First-principles data

intermetallic RhGa6 (space group Ccce) / GGA-PBEsol / crystal density: 7.49 g cm⁻³ / ΔE vs. competing phases: 32 meV per atom / D(E_F): 0.31 per eV per atom
Ag (space group Pnnm) / GGA-PBEsol / crystal density: 10.66 g cm⁻³ / ΔE vs. competing phases: 26 meV per atom / D(E_F): 0.27 per eV per atom; vs measured: Ag (phase not stated): density 10.5 g/cm³ (293 K, cubic)
Ag3SnGe3SiP6 (space group Fmm2), (100) surface / r2SCAN+rVV10 / surface energy: 1.1 J/m2
thallium bismuth sulfide (TlBiS2) (space group R-3m), temperature: 600, bands: hse06, carriers: electrons, doping: 19 / perturbation theory (r2SCAN) / high-frequency dielectric constant used as input to AMSET: 13.0
nickel indium tin oxide (Ni4In7SnO16) (space group P2/m), double counting: following, bands: r2scan, kelvin: 600, wavelength: 5000 / r2SCAN+DMFT at 600 K with no U on the anions, paramagnetic, from the conductivity under 0.5 eV / DMFT plasma frequency from the optical conductivity below 0.5 eV: 2.34 eV
barium palladium sulfide (BaPdS2) (space group Cmcm) / perturbation theory (r2SCAN) / high-frequency dielectric constant used as input to AMSET: 7.0
calcium praseodymium cobalt phosphide (CaPrCo4P4) (space group P4/mmm), (1 0 2) face / r2SCAN meta-GGA / surface energy: 1.3 J/m2
Ag2Cr3Hf4O24Si3 (space group C2) / r2SCAN meta-GGA / high-frequency dielectric constant: 3.74 / lowest optical phonon frequency: 30 1/cm / wavenumber of the highest vibrational mode at the Brillouin zone center with TO–LO splitting: 1106 1/cm / largest principal refractive index: 1.96 / largest principal Born effective charge of Hf: 6.82 e
tantalum ruthenium carbide (Ta4Ru2C) (space group Fd-3m) / r2SCAN meta-GGA / mean linear thermal expansion coefficient at 300 K within the full quasi-harmonic approximation (r2SCAN): 5.7 ppm/K / proportion of the positive part of the thermal expansion coefficient α at 300 K cancelled by phonons with Grüneisen parameter γ < 0, from the r2SCAN functional: 0.00 % / CTE-mismatch stress per kelvin on a Si substrate (r2SCAN CTE): 1.21 MPa/K
intermetallic PdTl(21-30) surface (space group P6_3/mmc) / r2SCAN meta-GGA / surface energy: 0.7 J/m2
Hf2Rh5PtB (space group I4mm) / r2SCAN meta-GGA / ΔE vs. competing phases: 0 meV per atom / D(E_F): 0.67 per eV per atom
FKO4ScV (space group Pna2_1) / r2SCAN meta-GGA / atomic volume: 16 Å3/atom
AsNbO10WZr (space group P2), carriers: holes / HSE06 hybrid DFT / m_h* in the lightest direction (HSE06): 0.20 m_0 / assured HSE06 hole DOS effective mass: 2.99 m_0 / hole Fermi surface complexity factor (HSE06): 21.6 / assured valence-band Fermi surface complexity factor N_v*K* from HSE06: 11.6 / smallest HSE06-calculated vertical energy distance from the hole band to the next band near the VB edge: 0.21 eV
L12 Al3Hf / r2SCAN meta-GGA / formation enthalpy: -0.4 eV atom⁻¹; vs measured: Al3Hf (I4/mmm): formation enthalpy -0.3835 eV/atom (powder, 300 K, high-temperature direct drop calorimetry)
Ba3K2O15Ta2W2 (space group P-3m1) / r2SCAN meta-GGA / formation enthalpy: -2.9 eV atom⁻¹
thulium copper oxide (TmCuO2) (space group R-3m) / r2SCAN meta-GGA / atomic volume: 15 Å3/atom
B4O8Si (space group C2) / DD-r2SCANH / computed E_gap: 11.8 eV
cadmium molybdenum selenide (CdMo3Se4) (space group P-1) / r2SCAN meta-GGA / magnetization M: 0.0 Bohr magnetons per atom
tantalum aluminum antimonide (Ta5AlSb2) (space group I4/mcm), (1 0 1) face / GGA-PBEsol / surface energy: 1.8 J/m2
LaSSe(1 2 1) surface (space group Pnma) / r2SCAN meta-GGA / surface energy: 0.6 J/m2
Sc3HfTiN5 (space group R3m) / GGA-PBEsol / incompressibility: 241 GPa
intermetallic Pt3Zn2Ga (space group P4/mmm) / optB86b-vdW / atomic volume: 14 Å3/atom
zinc platinum oxide (ZnPt2O3) (space group I-4m2) / r2SCAN, quasi-harmonic to first order / mean linear thermal expansion coefficient at 300 K from r2SCAN: 3.8 ppm/K / r2SCAN average linear TEC in the range 300–1000 K: 5.1 ppm/K / thermodynamic Gruneisen parameter γ_th at T = 300 K from the r2SCAN meta-GGA: 0.82 / (∂P/∂T)_V at 300 K (r2SCAN): 2.08 MPa/K
Ag3In8Ga (space group I4/mmm) / r2SCAN meta-GGA / intermediate-to-maximum principal plasma frequency ratio: 1 / solar-weighted absorptance of a planar surface: 19 % / daylight transmittance at a film thickness of 10 nm: 16 % / negative of the ratio of the real to the imaginary part of the permittivity at 633 nm: 1.38 / reflectance at 633 nm: 83 % / absolute reflectance anisotropy between polarizations at 633 nm: 1 points
CaBeSiO4 (space group Cc) / r2SCAN meta-GGA / magnetization M: 0.0 Bohr magnetons per atom
copper gold tantalum telluride (CuAu2TaTe4) (space group P-42c) / HSE06 hybrid DFT / computed direct band gap: 1.93 eV
lithium indium aluminum silicide (Li2InAlSi2) (space group I-42d) / r2SCAN+rVV10 / magnetization M: 0.0 Bohr magnetons per atom
La3ScAl2O9 (space group P-3c1) / HSE06 hybrid DFT / computed E_gap: 5.8 eV
intermetallic CuBe2(1 0 1) surface (space group I4/mmm) / r2SCAN meta-GGA / work function φ: 4.5 eV
indium tin antimonide (InSn3Sb) (space group Imm2) / r2SCAN+rVV10 / atomic volume: 35 Å3/atom
Ir3OsP3Se2Te3 (space group R3) / r2SCAN+rVV10 / atomic volume: 18 Å3/atom
CdP (space group Pbca), temperature: 900, bands: hse06, carriers: electrons, doping: 19 / strained cells' levels (r2SCAN, without spin-orbit coupling) / conduction-band deformation potential: 2.7 eV